Relaxed structures from a DFT study of Rh on Sr's site in SrTiO3 (Pm-3m)

They can include metastable forms and reference structures, such as a clean host or a free molecule. Learned potentials proposed many of the starting structures, and made any amorphous part.

A periodic cell (O36RhSr11Ti12, charge +1), relaxed in r2SCAN with forces of up to 0.12 eV/Å left:
60
Lattice="3.9067 7.8133 3.9067 3.9067 3.9067 -7.8133 -3.9067 7.8133 -3.9067" pbc="T T T"
O 0.018 9.679 -9.617
O 2.01 11.704 -9.628
Sr 0.017 11.687 -7.854
Rh 3.19 4.634 -7.82
O 2.077 9.635 -7.816
O 1.772 13.785 -7.847
O 3.92 5.75 -6.209
O 0.029 9.762 -6.004
O 1.962 11.716 -5.991
O 3.927 13.651 -6.033
Ti 1.96 9.79 -5.917
Ti 1.901 13.669 -5.88
Ti -1.923 9.746 -5.829
Ti 5.867 9.735 -5.799
O 3.932 9.812 -5.768
O 0.046 5.808 -5.732
Ti 1.904 5.911 -5.748
O 2.008 7.792 -5.722
O 0.007 13.654 -5.732
O 1.955 15.609 -5.72
O 5.984 11.715 -5.513
O 1.817 2.111 -3.898
O 2.127 5.684 -3.928
O -2.009 5.927 -3.91
Sr -0.019 7.812 -3.898
Sr 3.906 7.841 -3.875
O 5.917 9.498 -3.898
O -1.665 9.698 -3.909
O 1.859 9.879 -3.909
Sr 0.01 11.72 -3.916
Sr 3.869 11.718 -3.906
O 2.086 13.548 -3.914
O 5.729 13.806 -3.914
Sr 3.88 15.639 -3.92
O 6 11.714 -2.291
O 0.027 5.868 -2.063
O 1.983 7.802 -2.107
O 3.937 9.808 -2.057
O 0.016 13.605 -2.087
O 2.045 15.608 -2.109
Ti -2.007 5.92 -2.024
Ti -1.928 9.747 -2.011
Ti 5.873 9.741 -1.98
Ti 1.963 9.774 -2.01
Ti 1.928 5.862 -1.89
Ti 1.891 13.701 -1.947
O 1.929 3.898 -1.816
O 0.025 9.76 -1.789
O 1.972 11.697 -1.825
O 0.02 1.823 -1.624
Sr 0.004 3.943 -0.017
O 1.866 6.043 0.027
Sr -0.035 7.797 -0.039
Sr 3.944 7.787 0.031
O 2.141 9.575 0.02
Sr -0.01 11.739 -0.044
Sr 3.879 11.746 -0.001
O 1.925 3.892 1.815
Ti 1.891 9.817 1.829
O 2.018 11.681 1.815

A periodic cell (O36RhSr11Ti12, charge +3), relaxed in r2SCAN with forces of up to 0.71 eV/Å left:
60
Lattice="3.9067 7.8133 3.9067 3.9067 3.9067 -7.8133 -3.9067 7.8133 -3.9067" pbc="T T T"
Ti 1.869 9.829 -9.806
Ti 1.885 13.635 -9.776
O 1.862 11.729 -9.699
Sr 3.844 11.724 -7.866
Sr 3.868 7.771 -7.82
O 2.001 9.761 -7.789
Sr 0.001 11.698 -7.84
O 1.98 13.689 -7.791
Sr 3.866 15.679 -7.821
O 2.478 3.907 -6.294
O -1.638 7.825 -5.886
O 1.785 7.759 -5.909
Ti 5.764 9.634 -5.933
Ti 1.91 9.782 -5.908
O 0 9.927 -5.9
O 2.11 11.721 -5.855
O -0.004 13.5 -5.906
Ti 1.871 13.646 -5.892
Ti 5.754 13.795 -5.939
O 1.778 15.686 -5.919
Ti 1.949 5.91 -5.845
O 3.957 6.126 -5.815
O 3.92 9.56 -5.849
Ti -1.938 9.716 -5.761
O 5.655 11.715 -5.754
O 3.908 13.863 -5.826
O 3.943 17.351 -5.777
Rh 6.96 11.712 -4.313
O 1.966 5.682 -3.971
O 1.871 2.056 -3.909
O -1.848 5.814 -3.876
Sr -0.03 7.825 -3.852
Sr 3.847 7.796 -3.874
O -1.82 9.807 -3.869
O 1.937 9.757 -3.915
O 5.923 9.939 -3.933
Sr 0.004 11.687 -3.945
Sr 3.759 11.736 -3.893
O 5.919 13.491 -3.934
O 1.831 13.716 -3.869
Sr 3.865 15.649 -3.905
Ti 1.893 5.827 -1.958
O 2.12 7.797 -1.992
Ti 1.895 9.778 -1.99
O 3.949 10.028 -1.998
O 3.944 13.445 -1.993
O -1.725 3.869 -1.904
O 1.719 3.852 -1.896
O 0.043 6.005 -1.926
O 0.047 9.622 -1.886
Ti 5.809 9.723 -1.902
O -1.691 11.757 -1.911
O 1.722 11.779 -1.95
Ti 1.981 13.737 -1.912
O -0.04 14.216 -1.636
O 2.053 5.887 0.028
Sr 3.886 7.809 -0.006
O 2.06 9.737 0.037
Sr 3.854 11.754 0.002
O 3.865 9.239 2.277

A periodic cell (O36RhSr11Ti12, charge +3, atomic moments summing to 1.9 μB), relaxed in r2SCAN:
60
Lattice="3.9067 7.8133 3.9067 3.9067 3.9067 -7.8133 -3.9067 7.8133 -3.9067" pbc="T T T"
O 2.025 11.718 -9.651
O 0.014 9.72 -9.634
O 1.77 13.762 -7.869
O 2.061 9.659 -7.821
Sr 0.022 11.669 -7.812
O 3.926 5.616 -6.365
O 0.032 9.715 -5.998
O 1.928 11.71 -5.972
O 3.945 13.592 -6.009
Ti 1.974 9.795 -5.92
Ti 1.888 13.655 -5.858
O 2.098 7.772 -5.768
Ti 5.848 9.654 -5.78
Ti -1.891 9.764 -5.799
O 3.943 9.888 -5.785
O 0.008 13.678 -5.756
O 0.032 5.85 -5.738
Ti 1.844 5.928 -5.726
O 1.989 15.607 -5.747
O 6.096 11.712 -5.38
O 1.821 2.098 -3.916
Sr -0.02 3.943 -3.905
O 2.134 5.674 -3.949
Sr -0.014 7.825 -3.887
O 5.9 9.491 -3.902
O -1.654 9.714 -3.915
O 1.867 9.843 -3.914
Sr 0.026 11.724 -3.919
Sr 3.81 11.718 -3.894
Rh 7.076 12.461 -3.918
O 2.059 13.571 -3.922
O 5.734 13.803 -3.921
Sr 3.856 15.656 -3.912
Sr 3.904 7.826 -3.849
O 5.965 11.73 -2.378
O 0.025 5.853 -2.055
O 1.958 7.8 -2.094
O 3.937 9.795 -2.052
O -0.009 13.571 -2.071
O 1.989 15.612 -2.1
Ti -2.011 5.946 -2.024
Ti -1.836 9.739 -1.975
Ti 5.881 9.712 -1.955
Ti 2.006 9.783 -2.016
Ti 1.927 5.881 -1.873
Ti 1.857 13.727 -1.926
O 1.94 3.892 -1.84
O 0.024 9.79 -1.788
O 1.985 11.691 -1.845
O 0.002 1.851 -1.546
Sr 0.009 3.998 -0.042
O 1.882 6.038 0.033
Sr -0.026 7.79 -0.035
Sr 3.965 7.774 0.014
O 2.159 9.562 0.032
Sr -0.007 11.761 -0.028
O 1.897 13.731 -0.007
O 1.842 3.873 1.817
Ti 1.878 9.88 1.8
O 1.986 11.695 1.807

A periodic cell (O36RhSr11Ti12, charge -1), relaxed in r2SCAN with forces of up to 0.18 eV/Å left:
60
Lattice="3.9067 7.8133 3.9067 3.9067 3.9067 -7.8133 -3.9067 7.8133 -3.9067" pbc="T T T"
Ti 1.899 9.799 -9.809
Ti 1.882 13.64 -9.803
O 0.056 9.671 -9.657
O 2.022 11.72 -9.682
O 2.158 5.988 -7.813
O 2.034 9.729 -7.799
Sr 0.009 11.705 -7.81
Sr 3.889 11.714 -7.809
O 2.048 13.706 -7.795
Ti 1.947 5.852 -5.865
O -1.857 7.807 -5.906
Ti 1.905 9.734 -5.901
O 0.021 9.76 -5.898
O 1.926 11.723 -5.893
Ti 1.921 13.689 -5.893
O 1.971 7.819 -5.83
Ti -2.015 9.731 -5.843
O 3.95 9.823 -5.783
O 3.961 13.626 -5.778
O 1.985 15.623 -5.837
O 2.138 3.906 -5.721
O 3.948 5.952 -5.709
O -1.847 5.835 -3.91
O 1.898 5.897 -3.903
Sr -0.049 7.819 -3.91
Sr 3.877 7.831 -3.904
O 6.03 9.666 -3.894
O -1.898 9.814 -3.906
O 1.913 9.76 -3.903
Sr -0.053 11.715 -3.921
Sr 3.517 11.722 -3.91
Rh 6.216 11.732 -3.883
O 1.921 13.674 -3.916
Sr 3.884 15.604 -3.915
O 1.966 17.553 -3.907
O 0.047 2.053 -2.057
O 2.023 3.918 -1.967
Ti 1.917 5.846 -1.977
O 3.921 5.899 -2.004
O 3.959 9.807 -1.996
O -1.936 11.729 -1.971
O 0.037 13.589 -2.02
O 3.967 13.614 -2.045
O 0.027 5.854 -1.929
O 1.987 7.823 -1.934
O 0.014 9.77 -1.948
Ti 1.894 9.756 -1.948
Ti 5.868 9.756 -1.928
O 1.966 11.712 -1.921
Ti 1.872 13.715 -1.924
Sr 0.02 3.912 -0.025
O 1.964 5.85 0.002
Sr 3.911 7.805 0.003
O 1.952 9.759 -0.003
Sr 0.007 11.728 -0.022
Sr 3.884 11.726 -0.02
Ti 1.953 5.836 1.944
O 2.124 7.814 1.868
Ti 1.967 9.795 1.94
O 1.984 11.714 1.91

A periodic cell (O36RhSr11Ti12, atomic moments summing to 0.9 μB), relaxed in r2SCAN with forces of up to 0.53 eV/Å left:
60
Lattice="3.9067 7.8133 3.9067 3.9067 3.9067 -7.8133 -3.9067 7.8133 -3.9067" pbc="T T T"
O 0.022 9.674 -9.617
O 2.029 11.705 -9.613
Sr 0.006 11.697 -7.866
Rh 3.257 4.564 -7.821
O 2.085 9.633 -7.812
O 1.76 13.786 -7.848
O 3.934 5.763 -6.198
O 3.917 13.648 -6.068
O 0.035 9.766 -6.012
O 1.965 11.717 -5.99
Ti 1.958 9.78 -5.907
Ti 1.915 13.673 -5.884
Ti 5.805 13.728 -5.901
Ti 1.899 5.902 -5.834
Ti -1.932 9.741 -5.822
Ti 5.873 9.743 -5.804
O 3.932 9.809 -5.763
O 0.032 5.796 -5.698
O 2.015 7.803 -5.691
O 0.007 13.651 -5.732
O 1.948 15.605 -5.713
O 5.967 11.7 -5.532
O 1.822 2.105 -3.903
O 2.128 5.69 -3.949
O -2.012 5.93 -3.909
Sr -0.003 7.797 -3.904
Sr 3.895 7.832 -3.883
O 5.91 9.468 -3.904
O -1.629 9.699 -3.911
O 1.854 9.888 -3.893
Sr 0.01 11.718 -3.921
Sr 3.868 11.723 -3.903
O 2.091 13.539 -3.911
O 5.586 13.938 -3.913
Sr 3.848 15.668 -3.918
O 5.983 11.696 -2.279
O 0.034 5.869 -2.074
O 1.987 7.802 -2.102
O 3.937 9.803 -2.057
O 0.019 13.592 -2.101
O 2.047 15.608 -2.112
Ti -2.004 5.915 -2.026
Ti -1.94 9.747 -2.017
Ti 1.956 9.773 -1.975
Ti 5.869 9.751 -1.992
Ti 1.936 5.852 -1.924
Ti 1.902 13.699 -1.94
O 1.933 3.895 -1.821
O 0.031 9.761 -1.768
O 1.971 11.698 -1.813
O 0.039 1.84 -1.63
Sr -0.001 3.947 -0.017
O 1.865 6.032 0.015
Sr -0.013 7.798 -0.028
Sr 3.93 7.79 0.037
O 2.147 9.581 0.043
Sr -0.001 11.728 -0.033
Sr 3.887 11.74 -0.003
O 1.93 3.887 1.802
O 2.038 11.696 1.786

A periodic cell (O36RhSr11Ti12, charge +2, atomic moments summing to 0.9 μB), relaxed in r2SCAN:
60
Lattice="3.9067 7.8133 3.9067 3.9067 3.9067 -7.8133 -3.9067 7.8133 -3.9067" pbc="T T T"
Ti 1.885 9.829 -9.823
O 1.887 11.728 -9.802
Ti 1.908 13.623 -9.805
Sr 3.837 11.726 -7.872
Sr 3.893 7.759 -7.812
O 1.99 9.862 -7.788
Sr 0.021 11.717 -7.806
O 1.989 13.588 -7.788
Sr 3.895 15.684 -7.808
O 1.832 7.771 -6.022
O 5.707 11.716 -5.982
O 1.843 15.674 -6.014
Ti 5.764 9.64 -5.942
Ti 1.916 9.741 -5.92
O 0.001 9.912 -5.881
O -0.012 13.561 -5.88
Ti 1.889 13.674 -5.905
Ti 5.761 13.798 -5.945
Ti 1.986 5.809 -5.823
O 3.931 6.037 -5.78
O -1.662 7.821 -5.756
O 3.924 9.605 -5.804
Ti -1.924 9.706 -5.822
O 2.081 11.724 -5.769
O 3.925 13.824 -5.79
O 3.928 17.424 -5.766
O 2.053 3.911 -5.566
Rh 7.077 11.709 -4.63
Sr 0.029 11.696 -3.959
O 1.919 5.99 -3.892
Sr 0.001 7.808 -3.874
Sr 3.839 7.787 -3.861
O 1.925 9.668 -3.907
O -1.89 9.932 -3.868
O 5.996 10.18 -3.894
Sr 3.815 11.717 -3.906
O 6.001 13.255 -3.896
O 1.877 13.793 -3.877
Sr 3.852 15.65 -3.897
O 1.877 17.443 -3.861
O 1.761 3.872 -2.041
Ti 1.878 5.823 -1.979
Ti 1.899 9.76 -2.004
O 3.924 9.9 -2.013
O 1.769 11.769 -2.037
O 3.932 13.524 -2.017
Ti 2.013 13.71 -1.958
O 0.01 5.977 -1.905
O 0.012 9.665 -1.91
Ti 5.844 9.814 -1.888
O -1.775 3.867 -1.774
O 2.047 7.823 -1.828
O -1.763 11.765 -1.773
O 0 14.107 -1.803
Sr 3.897 7.808 -0.084
O 1.995 5.721 0.03
O 2.007 9.903 0.03
Sr 3.904 11.742 -0.043
O 2.029 13.528 0.037
O 3.902 9.333 2.109

A periodic cell (O36RhSr11Ti12, atomic moments summing to 0.9 μB), relaxed in r2SCAN with forces of up to 0.15 eV/Å left:
60
Lattice="3.9067 7.8133 3.9067 3.9067 3.9067 -7.8133 -3.9067 7.8133 -3.9067" pbc="T T T"
Ti 1.9 13.658 -9.79
Ti 1.868 9.834 -9.73
O 0.01 9.893 -9.412
Sr 3.869 7.842 -7.77
Sr 0.021 7.869 -7.801
Sr -0.011 11.782 -7.765
Sr 3.886 11.762 -7.803
O 1.886 13.699 -7.759
Sr 3.898 15.616 -7.794
O 1.801 5.974 -7.744
O 2.133 9.809 -7.745
O 3.908 5.831 -5.851
Ti 1.988 5.864 -5.867
O -0.01 9.654 -5.91
Ti 5.833 9.736 -5.885
O 3.963 13.524 -5.927
Ti 1.951 13.709 -5.865
O 2.117 15.667 -5.857
O 2.1 7.875 -5.794
Ti -2.032 9.81 -5.814
Ti 1.931 9.783 -5.835
O 1.843 11.756 -5.798
Ti 5.888 13.72 -5.819
O 5.723 15.692 -5.849
O 1.791 3.972 -5.718
O -0.028 6.077 -5.655
O 5.721 7.867 -5.734
O 3.964 9.962 -5.649
Sr 0.01 11.701 -3.96
Sr 0.001 3.925 -3.863
Sr 3.878 7.823 -3.872
Sr -0.039 7.868 -3.867
O 1.859 9.814 -3.851
Sr 3.969 11.749 -3.875
O 2.146 13.765 -3.859
O 2.069 5.935 -3.849
O -1.823 9.905 -3.844
O 6.201 9.927 -3.838
O 0.019 13.425 -2.21
O -0.019 5.799 -2.084
O 3.973 9.673 -2.078
Ti 1.908 5.891 -1.967
Ti 1.999 13.652 -1.987
O 2.102 3.968 -1.93
O -1.787 7.872 -1.856
O 1.866 7.858 -1.896
Ti 1.937 9.786 -1.937
Ti 5.889 9.827 -1.909
O 2.159 11.764 -1.871
O 0.006 2.286 -1.843
O 3.933 6.012 -1.796
O 0.032 9.935 -1.821
O 1.655 15.68 -1.796
Rh 0.013 14.972 -0.652
O 1.774 5.913 0.048
Sr 3.902 7.845 -0.013
O 2.092 9.774 0.048
O 5.721 9.752 0.073
O 1.645 13.797 0.057
O 2.292 7.87 2.094

A periodic cell (O78RhSr25Ti26, charge +1), relaxed in r2SCAN:
130
Lattice="11.72 3.9067 0 0 11.72 -3.9067 3.9067 0 11.72" pbc="T T T"
O 1.996 7.801 -2.022
Ti 1.91 9.803 -1.98
O 3.923 9.76 -2
Ti 5.829 9.769 -1.95
Ti 9.744 9.815 -1.953
O 5.886 11.723 -2.038
O 7.819 13.728 -2.043
Ti 9.781 13.669 -2.012
O 5.87 7.8 -1.873
O 7.823 9.728 -1.899
O 11.727 13.588 -1.852
O 2.011 11.706 -1.824
O 9.73 11.712 -1.762
O 2.234 1.919 -0.001
O 5.736 2.037 -0.006
Sr 3.898 3.919 -0.001
Sr 7.761 3.897 -0.005
Rh 10.975 4.643 -0.004
O 6 5.791 -0.008
O 1.867 5.94 0.008
O 9.61 6.013 -0.002
Sr 3.877 7.836 -0.003
Sr 7.752 7.875 0.004
Sr 11.723 7.862 -0.011
O 9.826 9.594 0
O 2.018 9.66 0.012
O 5.816 9.832 0
Sr 3.92 11.696 -0.002
Sr 7.78 11.739 -0.004
Sr 11.731 11.731 0.001
O 9.674 13.881 -0.029
O 9.88 3.905 1.6
O 11.715 5.746 1.591
O 3.906 5.858 1.841
O 1.937 11.724 1.823
O 9.743 11.728 1.776
Ti 1.976 1.929 1.879
O 1.907 3.892 1.87
O 5.874 7.801 1.876
O 7.821 9.748 1.894
Ti 1.943 9.776 1.949
Ti 9.751 9.821 1.944
Ti 9.746 13.708 1.93
O 11.71 13.666 1.878
Ti 5.861 1.961 1.958
O 5.842 3.913 2.015
Ti 1.926 5.859 1.958
Ti 5.815 5.866 1.962
O 3.904 9.762 2.023
Ti 5.847 9.775 1.981
O 11.714 9.792 2.022
O 5.855 11.719 2.027
O 3.903 1.953 2.117
O 7.839 5.822 2.107
Ti 9.705 5.935 2.079
O 1.956 7.82 2.094
O 9.806 7.795 2.113
O 5.974 1.889 3.91
O 1.725 2.056 3.883
Sr 3.897 3.909 3.898
Sr 7.746 3.895 3.948
Sr 11.744 3.867 3.854
O 2.037 5.735 3.905
O 9.964 5.682 3.889
O 5.747 5.917 3.897
Sr 3.901 7.815 3.912
Sr 7.758 7.872 3.949
Sr 11.724 7.885 3.937
O 5.918 9.693 3.903
O 9.714 9.904 3.889
Sr 3.93 11.682 3.94
Sr 7.807 11.73 3.904
Sr 11.717 11.74 3.912
O 9.863 13.558 3.89
O 13.603 13.872 3.945
O 3.88 1.955 5.681
O 7.827 5.851 5.709
O 9.776 7.805 5.715
O 13.655 11.72 5.691
O 5.846 3.902 5.807
Ti 13.651 5.855 5.779
O 3.917 9.696 5.774
Ti 9.732 9.783 5.85
O 11.725 9.764 5.793
O 5.93 11.71 5.755
Ti 9.76 13.683 5.842
Ti 5.822 1.963 5.871
O 3.909 5.877 5.949
Ti 5.861 5.897 5.856
Ti 9.765 5.871 5.91
O 5.89 7.804 5.917
Ti 5.807 9.825 5.909
O 7.827 9.752 5.902
Ti 13.666 9.777 5.862
O 11.726 13.717 5.94
Ti 13.686 13.651 5.894
O 7.793 1.959 5.978
O 9.758 3.911 5.987
O 11.72 5.866 6.036
O 13.673 7.808 5.992
O 9.77 11.731 5.954
O 5.638 2.014 7.837
Sr 7.787 3.912 7.816
Sr 11.68 3.879 7.774
Sr 3.92 3.97 7.767
O 13.864 5.676 7.827
O 5.968 5.795 7.812
O 9.625 5.974 7.805
Sr 3.936 7.833 7.807
Sr 7.782 7.847 7.817
Sr 11.681 7.866 7.785
O 9.819 9.675 7.803
O 5.862 9.785 7.82
O 13.608 9.918 7.816
Sr 7.812 11.697 7.809
Sr 11.684 11.72 7.802
O 13.694 13.375 7.821
O 7.807 1.977 9.601
O 11.741 5.831 9.597
Ti 13.611 5.927 9.629
O 13.726 7.792 9.595
O 9.77 3.913 9.663
O 3.905 5.895 9.689
Ti 5.872 1.944 9.797
O 5.797 3.892 9.83
Ti 5.837 5.886 9.769
Ti 9.725 5.866 9.783
O 7.819 5.825 9.886
O 3.901 1.832 10.125
O 13.78 3.906 10.121

A periodic cell (O78RhSr25Ti26, charge +3), relaxed in r2SCAN:
130
Lattice="11.72 3.9067 0 0 11.72 -3.9067 3.9067 0 11.72" pbc="T T T"
O 7.843 9.587 -1.993
Ti 1.896 9.783 -2.001
Ti 9.748 9.783 -1.967
O 6.054 11.718 -1.969
O 9.605 11.763 -2.014
O 7.881 13.892 -1.987
O 2.145 7.778 -1.928
O 5.719 7.797 -1.938
Ti 5.82 9.758 -1.938
O 3.945 9.899 -1.905
O 11.718 9.949 -1.941
O 1.879 11.713 -1.903
O 11.762 13.424 -1.902
Ti 9.76 13.636 -1.922
O 9.783 13.86 -0.054
O 2.083 2.017 0.025
Sr 3.894 3.907 0.039
Sr 7.682 3.902 0.02
O 9.83 5.688 -0.035
O 1.962 5.832 0.008
O 5.893 5.851 -0.014
Sr 3.893 7.815 -0.007
Sr 11.751 7.81 0.032
Sr 7.743 7.866 0.009
O 1.961 9.756 0.016
O 5.922 9.768 0.01
O 9.729 9.779 -0.02
Sr 3.91 11.711 0
Sr 7.775 11.719 0.036
Sr 11.762 11.699 0.02
O 10.278 3.902 1.503
Ti 1.896 1.908 1.909
O 7.874 5.658 1.931
O 3.929 5.982 1.943
O 9.641 7.766 1.88
O 3.918 9.648 1.912
O 11.714 9.648 1.936
Ti 1.964 9.741 1.889
Ti 9.761 9.811 1.93
O 9.863 11.736 1.861
O 3.952 1.824 2.001
Ti 5.832 1.946 1.984
O 2.111 3.921 1.996
O 5.751 3.905 1.953
Ti 1.966 5.821 1.953
Ti 5.865 5.851 1.958
Ti 9.781 5.909 1.979
O 11.765 6.084 1.994
O 1.848 7.817 1.979
O 6.008 7.802 1.966
Ti 5.844 9.771 1.976
O 7.811 9.859 2.022
O 2.058 11.717 1.966
O 5.771 11.716 1.963
O 7.815 13.578 1.995
Ti 9.762 13.71 1.984
O 11.725 13.778 1.979
O 9.803 5.671 3.846
Sr 3.927 7.757 3.84
Sr 11.688 11.677 3.844
O 5.922 1.943 3.914
O 1.956 1.953 3.923
Sr 3.918 3.885 3.889
Sr 11.771 3.898 3.888
O 5.883 5.865 3.899
Sr 7.798 7.834 3.903
Sr 11.757 7.834 3.899
O 9.797 9.79 3.873
O 13.662 9.79 3.924
Sr 3.918 11.714 3.877
Sr 7.821 11.728 3.887
O 9.791 13.628 3.897
O 13.787 13.7 3.948
Sr 7.75 3.912 3.969
O 5.72 9.775 3.961
O 3.913 2.065 5.813
O 3.908 5.714 5.836
Ti 13.68 5.829 5.795
O 7.811 6.018 5.826
O 9.911 7.801 5.754
O 7.805 9.578 5.808
Ti 9.764 9.781 5.842
O 11.741 13.464 5.844
Ti 13.591 13.539 5.775
Ti 5.842 1.962 5.886
O 5.972 3.91 5.881
O 9.653 3.914 5.93
O 11.73 5.745 5.897
Ti 5.844 5.907 5.857
Ti 9.761 5.872 5.878
O 13.546 7.814 5.885
O 5.619 7.855 5.861
Ti 13.686 9.713 5.856
Ti 5.917 9.839 5.906
O 11.727 9.932 5.869
O 6.194 11.724 5.854
O 9.593 11.714 5.864
O 13.92 11.744 5.92
Ti 9.723 13.678 5.869
O 3.861 10.322 6.177
Sr 11.675 3.906 7.749
Sr 3.943 3.953 7.746
Sr 7.773 3.92 7.805
O 13.804 5.834 7.849
O 5.868 5.863 7.811
O 9.753 5.9 7.798
Sr 3.941 7.833 7.839
Sr 7.805 7.814 7.823
Sr 11.657 7.849 7.756
O 5.983 9.698 7.837
O 9.753 9.73 7.788
O 13.696 9.754 7.82
Sr 11.646 11.668 7.82
O 9.77 13.676 7.793
O 13.742 13.842 7.781
O 5.731 1.93 7.861
Sr 7.806 11.715 7.876
O 7.813 2.155 9.725
O 9.967 3.9 9.717
Ti 13.591 5.99 9.675
O 11.751 6.054 9.726
Ti 5.888 1.911 9.82
O 5.595 3.849 9.763
O 7.819 5.644 9.774
Ti 5.823 5.869 9.774
Ti 9.705 5.855 9.771
O 13.933 7.795 9.812
O 13.447 3.907 9.869
O 3.867 1.403 10.085
Rh 14.75 3.903 11.293

A periodic cell (O78RhSr25Ti26, charge -1), relaxed in r2SCAN:
130
Lattice="11.72 3.9067 0 0 11.72 -3.9067 3.9067 0 11.72" pbc="T T T"
Ti 1.862 9.795 -1.983
O 3.911 9.778 -1.971
O 7.805 9.77 -1.951
O 7.827 13.763 -2.037
O 1.97 7.809 -1.948
Ti 5.808 9.773 -1.948
Ti 9.721 9.775 -1.947
O 11.709 9.76 -1.919
O 1.957 11.721 -1.886
O 5.903 11.725 -1.935
O 9.714 11.723 -1.923
Ti 9.743 13.671 -1.949
O 11.731 13.557 -1.803
O 5.774 1.929 0.001
O 1.982 2.006 0.003
Sr 3.825 3.9 -0.003
Sr 7.391 3.9 -0.002
Rh 10.116 3.914 0.02
O 1.99 5.863 0.002
O 5.748 5.875 -0.003
O 9.942 5.974 0.001
Sr 3.865 7.829 -0.011
Sr 7.772 7.816 -0.005
Sr 11.719 7.811 -0.006
O 9.759 9.745 0.003
O 2.019 9.765 0.017
O 5.827 9.753 0.005
Sr 3.874 11.711 0.009
Sr 7.781 11.72 0.008
Sr 11.705 11.703 0.008
O 9.678 13.659 0.007
O 7.821 5.76 1.845
Ti 1.862 1.913 1.927
O 11.71 9.707 1.933
Ti 1.928 9.755 1.936
O 7.809 9.819 1.93
O 5.828 11.719 1.949
Ti 9.747 13.672 1.936
O 11.704 13.697 1.885
O 3.895 1.896 1.983
Ti 5.774 1.934 1.977
O 2.028 3.915 1.955
O 5.758 3.91 1.967
Ti 1.927 5.838 1.966
O 3.897 5.937 2.02
Ti 5.814 5.882 1.965
Ti 9.748 5.868 1.953
O 1.896 7.811 1.96
O 5.922 7.811 1.953
O 9.673 7.814 1.98
O 3.899 9.73 2.018
Ti 5.843 9.779 1.982
Ti 9.737 9.76 1.951
O 9.792 11.716 1.957
O 7.807 13.663 1.988
O 9.942 3.913 2.078
O 11.729 6.007 2.092
O 5.883 1.95 3.908
O 1.993 1.967 3.924
Sr 3.87 3.9 3.908
Sr 7.768 3.902 3.905
Sr 11.729 3.902 3.899
O 5.931 5.87 3.9
O 9.658 5.881 3.915
Sr 3.877 7.814 3.905
Sr 7.782 7.845 3.931
Sr 11.696 7.827 3.926
O 5.913 9.76 3.902
O 9.764 9.769 3.91
O 13.623 9.758 3.909
Sr 3.898 11.721 3.912
Sr 7.777 11.717 3.912
Sr 11.692 11.712 3.901
O 9.815 13.67 3.907
O 13.579 13.666 3.909
O 3.918 9.632 5.729
O 5.834 3.908 5.835
O 3.898 5.904 5.806
Ti 9.74 5.853 5.844
O 11.701 5.87 5.788
Ti 13.655 5.859 5.837
O 5.847 11.724 5.796
O 9.832 11.728 5.849
O 13.591 11.723 5.839
Ti 9.687 13.652 5.843
Ti 13.642 13.667 5.842
O 3.895 1.951 5.9
Ti 5.838 1.972 5.894
O 9.763 3.907 5.861
O 13.676 3.908 5.875
O 7.807 5.826 5.945
Ti 5.844 5.894 5.864
O 5.919 7.808 5.858
O 9.728 7.817 5.875
O 13.684 7.821 5.881
O 11.712 9.726 5.884
Ti 5.767 9.816 5.898
O 7.818 9.818 5.875
Ti 9.717 9.765 5.869
Ti 13.636 9.776 5.867
O 11.735 13.774 5.956
O 5.877 1.971 7.805
Sr 3.885 3.934 7.799
Sr 7.77 3.899 7.825
Sr 11.687 3.903 7.806
O 5.787 5.853 7.807
O 9.847 5.865 7.817
O 13.572 5.868 7.815
Sr 3.905 7.827 7.816
Sr 7.774 7.838 7.809
Sr 11.694 7.828 7.8
O 5.872 9.714 7.816
O 9.764 9.79 7.818
O 13.699 9.803 7.815
Sr 7.726 11.719 7.816
Sr 11.668 11.727 7.816
O 13.851 13.573 7.817
O 3.912 2.097 9.637
O 7.804 1.893 9.731
O 9.675 3.908 9.75
O 13.852 3.914 9.681
O 7.808 5.906 9.684
Ti 9.714 5.876 9.737
Ti 13.652 5.88 9.741
O 13.608 7.822 9.733
Ti 5.762 1.93 9.797
O 5.917 3.918 9.771
Ti 5.829 5.869 9.765
O 9.798 7.812 9.755
O 11.728 5.779 9.876
